First-principles data

crystal & symmetry & case & theory & remark & result & expt. \\
\hline
ZrTi2GeO8 & C222 & neutral O vacancy (next to 2 Ti and 1 Zr), 72-atom cell & GGA-PBEsol & - & calculated largest gap near EF 2.542 eV; calculated electronic gap between occupied and empty levels 0.022 eV & - \\
Pb3O4 (lead oxide) & Pbam & Pb-site Al (site 1 of 2), 1 in 12 & r²SCAN & - & calculated largest gap near EF 1.090 eV; calculated electronic gap between occupied and empty levels 0.000 eV & Pb3O4 (P42/mbc): band gap 2.1 eV (n-type) \\
1T-PtS2 & P-3m1 & - & PBE0 & - & calculated largest gap near EF 1.713 eV; calculated electronic gap between occupied and empty levels 1.713 eV & band gap 0.95 eV \\
Mg2AgGaSe4 (magnesium silver gallium selenide) & I-42m & - & optB88-vdW & - & calculated largest gap near EF 1.566 eV; calculated electronic gap between occupied and empty levels 1.566 eV & - \\
chalcopyrite AgAlS2 & I-42d & S-site I, 1 in 16 & GGA-PBEsol & - & calculated largest gap near EF 1.524 eV; calculated electronic gap between occupied and empty levels 0.000 eV & undoped AgAlS2 (chalcopyrite, I-42d): band gap 3.13 eV \\
CaZn2TeO6 & R3 & - & HSE & - & calculated largest gap near EF 4.012 eV; calculated electronic gap between occupied and empty levels 4.012 eV & - \\
In7AlP8 & Fmm2 & neutral O interstitial, 32-atom cell & HSE & - & calculated largest gap near EF 1.698 eV; calculated electronic gap between occupied and empty levels 1.698 eV & - \\
Ag3PSe4 & Pmn21 & Ag-site vanadium (site 1 of 2), 16.7% V & DD-PBE0 & - & calculated largest gap near EF 0.601 eV; calculated electronic gap between occupied and empty levels 0.601 eV & - \\
Bi3InTe6 (bismuth indium telluride) & Cm & Bi-site Sb (site 3 of 3), 1 in 9 & HSE06+D3(BJ) & - & calculated largest gap near EF 0.458 eV; calculated electronic gap between occupied and empty levels 0.458 eV & - \\
wurtzite CdSe & P63mc & Cd-site Mo, 1 in 18 & r²SCAN+rVV10 & - & calculated largest gap near EF 1.317 eV; calculated electronic gap between occupied and empty levels 0.000 eV & undoped CdSe (P63mc): band gap 1.7 eV (bulk) \\
Ca2ZrSnN4 & P2/m & Sb substituting for Ca (site 2 of 2), 1 in 8 & HSE & - & calculated largest gap near EF 1.221 eV; calculated electronic gap between occupied and empty levels 0.000 eV & - \\
Ba2OTe & P4/nmm & - & DD-PBE0 & - & calculated largest gap near EF 2.919 eV; calculated electronic gap between occupied and empty levels 2.919 eV & optical gap 3.0 eV (approximate value) \\
hexagonal CsAlF4 & P-62m & Al-site Ga, 1 in 6 & HSE & - & calculated largest gap near EF 8.895 eV; calculated electronic gap between occupied and empty levels 8.895 eV & - \\
InGaAl2P4 (indium gallium aluminum phosphide) & I-4 & neutral native P interstitial, 32-atom cell & HSE & - & calculated largest gap near EF 0.659 eV; calculated electronic gap between occupied and empty levels 0.000 eV & - \\
ZnTe & P6422 & Ca substituting for Zn, 1 in 12 & HSE & - & calculated largest gap near EF 1.351 eV; calculated electronic gap between occupied and empty levels 1.351 eV & undoped ZnTe (F-43m): band gap 2.3 eV (300 K) \\
Ga5Al2As5Sb2 & P1 & - & AM05 & - & calculated largest gap near EF 0.602 eV; calculated electronic gap between occupied and empty levels 0.602 eV & - \\
Mg2RuH4 & Cmcm & Sr substituting for Mg, 1 in 16 & rev-vdW-DF2 & - & calculated largest gap near EF 0.836 eV; calculated electronic gap between occupied and empty levels 0.836 eV & - \\
α-V2O5 & - & vanadium-site Na, 1 in 8 & r²SCAN & - & calculated largest gap near EF 1.819 eV; calculated electronic gap between occupied and empty levels 1.819 eV & undoped V2O5 (orthorhombic alpha-V2O5, Pmmn): optical gap 2.47 eV (powder, UV-Vis absorption) \\
K2AuAgO4 & Amm2 & - & WC & - & calculated largest gap near EF 0.699 eV; calculated electronic gap between occupied and empty levels 0.699 eV & - \\
CsH & P63/mmc & - & HSE & - & calculated largest gap near EF 3.095 eV; calculated electronic gap between occupied and empty levels 3.095 eV & CsH (Fm-3m): band gap 4.4 eV (at zero pressure) \\
delafossite AgAlO2 & R-3m & Ag-site Ge, 14.3% Ge & HSE & - & calculated largest gap near EF 1.340 eV; calculated electronic gap between occupied and empty levels 0.000 eV; cell spin magnetic moment 1 μ_B; largest local magnetic moment (spin contribution) 0.266 μ_B & undoped AgAlO2 (3-layer polytype, R-3m): band gap 3.2 eV (powder, diffuse reflectance) \\
pyrite-type GeN2 & - & Ge-site Rh, 1 in 16 & HISS & - & calculated largest gap near EF 3.281 eV; calculated electronic gap between occupied and empty levels 0.591 eV; cell spin magnetic moment 1 μ_B; largest local magnetic moment (spin contribution) 0.455 μ_B & - \\
BaSn2F5I & Pmma & neutral F vacancy (site 2 of 3), 36-atom cell & r²SCAN & - & calculated largest gap near EF 1.364 eV; calculated electronic gap between occupied and empty levels 0.826 eV & - \\
Sc4In3N7 & Imm2 & C substituting for N (site 3 of 7), 1 in 14 & MS-PBEl & doubtful: the moment doesn't fit the electron count, so bands are partly filled on this k-mesh & calculated largest gap near EF 0.845 eV; calculated electronic gap between occupied and empty levels 0.000 eV & - \\
ordered Sc0.5In0.5N & P1 & - & HLE17 & - & calculated largest gap near EF 2.284 eV; calculated electronic gap between occupied and empty levels 2.284 eV & - \\
AgGaP2Se6 & P-31c & - & CAM-B3LYP & - & calculated largest gap near EF 4.293 eV; calculated electronic gap between occupied and empty levels 4.293 eV & AgGaP2Se6 (α, orthorhombic, Pbca): band gap 2.6 eV \\
TlCdCl3 (thallium cadmium chloride) & Imma & - & HSE & - & calculated largest gap near EF 3.446 eV; calculated electronic gap between occupied and empty levels 3.446 eV & - \\
HgGeF6 & R-3 & neutral interstitial Li atom, 32-atom cell & r²SCAN-L & - & calculated largest gap near EF 2.805 eV; calculated electronic gap between occupied and empty levels 0.000 eV & - \\
wolframite-type ScTaO4 & P2/c & - & DD-r²SCANH & - & calculated largest gap near EF 6.364 eV; calculated electronic gap between occupied and empty levels 6.364 eV & - \\
CdZn3S2Se2 & Pm & - & GW (G₀W₀@r²SCAN) & - & calculated largest gap near EF 2.433 eV; calculated electronic gap between occupied and empty levels 2.433 eV & - \\
ordered Mg0.25Cd0.75Se & P3m1 & Se-site Sb (site 1 of 4), 1 in 16 & mTASK & doubtful: the moment doesn't fit the electron count, so bands are partly filled on this k-mesh & calculated largest gap near EF 1.696 eV; calculated electronic gap between occupied and empty levels 0.000 eV & - \\
HfSn3Se8 (hafnium tin selenide) & P-1 & Se-site S (site 1 of 4), 1 in 16 & HSE06+D3(BJ) & - & calculated largest gap near EF 0.309 eV; calculated electronic gap between occupied and empty levels 0.309 eV & - \\